Calculated properties

We ran DFT-PBE on B2 PdCu in Pm-3m and found that its average volume per atom is 13.7 Å³ per atom. Experimentally, it has a volume of 13.34 Å³/atom (diffraction).
When Mg2ZnO3 in C2/m (C2/m order with 44% unlike pairs) is calculated with DFT-r2SCAN, the average volume per atom is 9.4 Å³ per atom.
We ran PBE+U on CaEuGe in #62 and found that its average volume per atom is 30.3 Å³ per atom.
When AlGeSr in #187 is calculated with DFT (LDA), the average volume per atom is 23.8 Å³ per atom.